crystal	symmetry	measured	theory	bulk modulus [GPa]
Cl1 Cu2 I1	P4mm, no. 99	-	MACE-MPA-0+D3(BJ) (machine-learned potential)	30
B2 nickel monoaluminide	Pm-3m, no. 221	bulk modulus 158 GPa	PET-OMat-S (machine-learned potential)	158
In3 N5 Y2	I4/mmm, no. 139	-	PET-OMat-S (machine-learned potential)	150
Hf1 Nb1 Si6 V1	P2, no. 3	-	SevenNet-l3i5 (machine-learned potential)	170
NaAsSe2	R-3m	-	PBEsol	45
Mg1 O8 Sc4 Zn1	F-43m, no. 216	-	PBEsol	158
silicon carbide (SiC)	P-6m2, no. 187	SiC (β (cubic), F-43m): bulk modulus 224 GPa	PBE	192
Nb1 Ta1 Te8	P422, no. 89	-	PBE	33